We ran PET-MAD-S 1.6+D3(BJ) (machine-learned potential) on rhombohedral MgZn4S4Te (R3m) and found that its frequency of the lowest Γ-point optical mode (negative values denote imaginary frequencies) is 39.67 cm-1, its mean phonon thermal conductivity κ_ph at a temperature of 300 K is 11.32 W/m·K, its lattice thermal conductivity perpendicular to the c axis at 300 K is 13.92 W/m·K, its lattice thermal conductivity κ_L along c at 300 K is 6.124 W/m·K and its mean phonon thermal conductivity κ_ph at 300 K, excluding phonon-isotope scattering is 11.81 W/m·K.

We ran LDA on 1T-zirconium ditelluride (uniaxial strain ∥ [11-20]: +3%) (remark: without LO-TO splitting) and found that its highest Γ-point phonon frequency is 218 cm-1.

When C49 hafnium disilicide (at 4 GPa) is calculated with r²SCAN+SOC, the mean atomic volume is 15.7 Å³ per atom. When HfSi2 (Cmcm) at ambient pressure is measured, the volume is 16.23 Å³/atom (diffraction).

We ran MACE-MPA-0 (machine-learned potential) on hexagonal W2Mo3C5 (P-6m2) (remark: without LO-TO splitting) and found that its highest Γ-point phonon frequency is 647 cm-1.

When RuPtAl2 (P4/mmm) is calculated with PBEsol, the single-crystal elastic constant C13 is 162.7 GPa, the single-crystal elastic constant C33 is 311.7 GPa, the single-crystal elastic constant C44 is 122.3 GPa, the direction-averaged Drude plasma frequency is 4.837 eV, the in-plane Drude plasma frequency is 4.724 eV and the c-axis Drude plasma frequency is 5.056 eV.

When rhombohedral HgZn3STe3 (R3m) is calculated with PBEsol, the bulk modulus B_0 is 51 GPa.

We ran r2SCAN on alpha-tungsten(VI) oxide (P4/ncc) (biaxially strained by -2% in the (001) plane) (remark: doubtful) and found that its d_min(O–first shell) is 1.734 Å.

We ran r2SCAN on TlSnBr3 (R3c) (remark: doubtful: it relaxed to a cell whose proportions differ from the given one's by over 8%) and found that its formation energy from the elements is -1.00 eV/atom.